Relaxed structures from a DFT study of GaSb (F-43m) with Al on 3.12% of the Ga sites (5.5×10²⁰ cm⁻³); periodic array of neutral dopants, at the undoped r2SCAN+rVV10 lattice

They can include metastable forms, forms that only their symmetry keeps from distorting, and reference structures, such as a clean host or a free molecule. Many lattices were held, and may come from another functional.

A doped cell (1 Al, 31 Ga and 32 Sb atoms), relaxed in r2SCAN on the undoped crystal's lattice:
64
Lattice="12.2093 0 0 0 12.2093 0 0 0 12.2093" pbc="T T T"
Ga 3.053 3.057 -0.001
Ga 9.151 9.155 -0.001
Sb 1.53 1.535 1.531
Sb 7.63 1.527 1.525
Sb 4.578 4.581 1.524
Sb 10.681 4.579 1.524
Sb 1.524 7.631 1.524
Sb 7.627 7.63 1.524
Sb 4.576 10.685 1.524
Sb 10.674 10.678 1.531
Ga 6.103 3.053 3.05
Ga 9.155 6.106 3.05
Ga 3.054 0.003 3.053
Ga 9.151 -0.001 3.055
Ga 12.208 3.057 3.055
Ga 3.05 6.105 3.05
Ga 6.102 9.159 3.05
Ga 12.206 9.154 3.054
Sb 4.578 1.528 4.578
Sb 10.681 1.527 4.576
Sb 1.525 4.581 4.579
Sb 7.629 4.58 4.576
Sb 4.576 7.632 4.576
Sb 10.68 7.631 4.578
Sb 1.524 10.685 4.576
Sb 7.627 10.683 4.579
Ga 6.102 0.001 6.102
Ga 12.207 0.001 6.103
Ga 3.05 3.052 6.104
Ga 9.155 3.054 6.102
Ga 6.102 6.106 6.103
Ga 12.207 6.106 6.102
Ga 3.05 9.159 6.101
Ga 9.155 9.158 6.104
Sb 1.524 1.527 7.63
Sb 7.627 1.528 7.626
Sb 4.576 4.58 7.629
Sb 10.681 4.582 7.626
Sb 1.525 7.631 7.626
Sb 7.629 7.631 7.63
Sb 4.578 10.684 7.627
Sb 10.681 10.685 7.63
Ga 3.054 0 9.152
Ga 9.151 0.003 9.152
Ga 6.103 3.053 9.155
Ga 12.205 3.057 9.152
Ga 3.05 6.106 9.155
Ga 9.155 6.105 9.156
Ga -0.001 9.155 9.152
Ga 6.103 9.158 9.155
Sb 4.576 1.527 10.682
Sb 10.675 1.533 10.675
Sb 1.524 4.58 10.681
Sb 7.626 4.582 10.682
Sb 4.578 7.631 10.681
Sb 10.681 7.632 10.682
Sb 1.531 10.678 10.675
Sb 7.629 10.685 10.681
Ga 6.103 0.001 12.208
Al 12.207 0.002 12.208
Ga 9.152 3.057 12.206
Ga 6.102 6.106 12.208
Ga 12.207 6.106 12.207
Ga 3.053 9.155 12.207
